WC gives ordered Mg0.25Cd0.75Se0.25Te0.75 (C2, no. 5) (constrained to the MgMn3SeTe3 lattice) a theoretical band gap of 0.91 eV.
hybrid DFT (HSE06) predicts that ordered Ca0.25Ba0.75 (Fm-3m, no. 225) has a theoretical band gap of 0.00 eV.
SG4 predicts that BiAlO3 (R-3) has a theoretical band gap of 3.02 eV.
DFT-PBEsol predicts that RuRh2Pt (I4/mmm, no. 139) has a theoretical band gap of 0.00 eV.
HISS predicts that scheelite-type ScVO4 (I41/a) has a theoretical band gap of 4.95 eV. In the lab, ScVO4 (I41/amd) shows an optical gap of 3.49 eV (77 K, lowest band of the luminescence excitation spectrum).
hybrid DFT (HSE06) gives Cd3ZnSe3Te (Pm) (-2.4% biaxial strain in the (010) plane, other dimensions held) a theoretical band gap of 1.76 eV.
DFT-PBEsol predicts that Ta3W3N4 (P4mm, no. 99) has a theoretical band gap of 0.00 eV.
evGW0@r2SCAN gives ordered Cd0.75Zn0.25S (P3m1, no. 156) a theoretical band gap of 2.44 eV.
HISS gives Ca2Pt3Si (R-3m, no. 166) a theoretical band gap of 0.00 eV.
optB88-vdW gives beta-GaS (+3% axial strain along [11-20] at fixed cross-section) a theoretical band gap of 0.96 eV. When unstrained GaS (P63/mmc) is measured, the band gap is 2.5 eV.
GW (G₀W₀@PBE) predicts that CdGa4P4Se (R3m, no. 160) (ε_[0001] = +0.5%, uniaxial) has a theoretical band gap of 2.04 eV.
GW (G₀W₀@PBEsol) gives Be2CuGaS4 (I-42m) a theoretical band gap of 3.23 eV.
DFT (r2SCAN) predicts that Nb2RuNi (P4/mmm, no. 123) (constrained to the W2RuNi lattice) has a theoretical band gap of 0.00 eV.
hybrid DFT (HSE06) predicts that AgAcPb2Se4 (I4/mmm, no. 139) (constrained to the NaAcPb2Se4 lattice) has a theoretical band gap of 1.24 eV.
PBEsol+DMFT predicts that MnCo3Ga4 (P4/mmm, no. 123) (ε_[001] = +1%, uniaxial) has a theoretical band gap of 0.00 eV.
rVV10 gives ordered Cd0.5Zn0.5Te (P3m1, no. 156) a theoretical band gap of 0.00 eV.
HISS predicts that W3Ag (Pm-3m) has a theoretical band gap of 0.00 eV.
HSEsol predicts that Fe7Ni (Im-3m, no. 229) has a theoretical band gap of 0.00 eV.
SCAN0 gives Li2MgTiSe4 (P2/m, no. 10) a theoretical band gap of 1.63 eV.
hybrid DFT (HSE06) predicts that W2InSi3 (P4mm, no. 99) has a theoretical band gap of 0.00 eV.
PBEsol+DMFT gives Ta5NbC6 (P-62m, no. 189) a theoretical band gap of 0.00 eV.
hybrid DFT (HSE06) gives Hf3Nb5Ru4 (I4/mmm, no. 139) (ε_[001] = -1%, uniaxial) a theoretical band gap of 0.00 eV.
hybrid DFT (HSE06) predicts that Ba4H4ICl3 (I4mm, no. 107) has a theoretical band gap of 4.32 eV.
hybrid DFT (HSE06) gives ordered BaSe0.5Te0.5 (P4/mmm, no. 123) a theoretical band gap of 2.51 eV.